First-principles data

DFT (r2SCAN) predicts that ZrTi2O6 [P1] has a static dielectric constant of 53.9.

r2SCAN+U and HSE06 gives Ba2Co2ClF7 [P2_1/m] a static dielectric constant of 9.9.

DFT (r2SCAN) gives monoclinic RbTaO3 [C2/m] a static dielectric constant of 16.0. In the lab, RbTaO3 (Pm-3m) shows a static permittivity of 1500 (300 K, LCR meter).

DFT (r2SCAN) gives HfNb(PO4)3 [R3c] a static dielectric constant of 10.2.

DFT (r2SCAN) gives Mg2HgS3 [Fdd2] a static dielectric constant of 9.3.

DFT (r2SCAN) gives Ca2Hf7O16 [R-3] a static dielectric constant of 18.5.

r2SCAN+U and HSE06 predicts that ZnMn3O7 [R-3] has a static dielectric constant of 12.6.

r2SCAN and r2SCAN+rVV10 predicts that Ca3In2As4 [Pnnm] has a static dielectric constant of 19.3.

r2SCAN and r2SCAN+rVV10 predicts that ordered Ba0.75Ca0.25Se [Cmmm] has a static dielectric constant of 13.1.

r2SCAN and r2SCAN+rVV10 gives ordered Mg0.125Cd0.875Te [F-43m] a static dielectric constant of 9.9.

r2SCAN and HSE06 gives Gd(SO4)Cl [P2_1/c] a static dielectric constant of 12.1.

DFT (r2SCAN) gives CaZn2(OH)6·2H2O [P21/c] a static dielectric constant of 5.9.

r2SCAN+U+rVV10 and HSE06 gives Rb3Mn2Br7 [I4/mmm] a static dielectric constant of 8.8.

r2SCAN+U and HSE06 gives K2Co(H2P2O7)2·2H2O [P-1] a static dielectric constant of 5.5.

r2SCAN+U and HSE06 gives Ba2VOF6 [Cc] a static dielectric constant of 10.1.

DFT (r2SCAN) predicts that La2Hf2O7 [P2_1] has a static dielectric constant of 30.0. As measured, La2Hf2O7 (amorphous) has a static permittivity of 18 (approximate, MBD film on Si).

r2SCAN and r2SCAN+rVV10 gives Rb2SeCl6 [Fm-3m] a static dielectric constant of 7.1.

r2SCAN+U and HSE06 gives Li6VCl8 Suzuki phase a static dielectric constant of 10.3.

r2SCAN+U+rVV10 and HSE06 gives CrOF [Cmcm] a static dielectric constant of 6.1.

r2SCAN+U and HSE06 predicts that trirutile-type NiSb2O6 has a static dielectric constant of 9.9.

DFT (r2SCAN) gives InGaF6 [P-31c] a static dielectric constant of 6.2.

DFT (r2SCAN) predicts that Lu2Mo4O15 [P2_1/c] has a static dielectric constant of 8.8.

DFT (r2SCAN) predicts that AgNb3O8 [Ibam] has a static dielectric constant of 53.1.

DFT (r2SCAN) predicts that AgMg2InS4 [I-42m] has a static dielectric constant of 7.5.

DFT (r2SCAN) predicts that bromapatite (Ca5(PO4)3Br) has a static dielectric constant of 10.0.

r2SCAN+U and HSE06 predicts that Ca4Al3CrSiBO14 [P1] has a static dielectric constant of 10.1.

r2SCAN+U and HSE06 gives BaCrF5 [P212121] a static dielectric constant of 8.3.

DFT (r2SCAN) gives Ca2ZnN2 [I4/mmm] a static dielectric constant of 14.0.

r2SCAN+U and HSE06 gives FeV3(PO4)6 [R3] a static dielectric constant of 21.8.

DFT (r2SCAN) gives Ba3MgTaNbO9 [P3m1] a static dielectric constant of 32.0.

DFT (r2SCAN) gives AgAsO2 [C2] a static dielectric constant of 8.5.

DFT (r2SCAN) predicts that Sn2IF3 [C222_1] has a static dielectric constant of 26.7.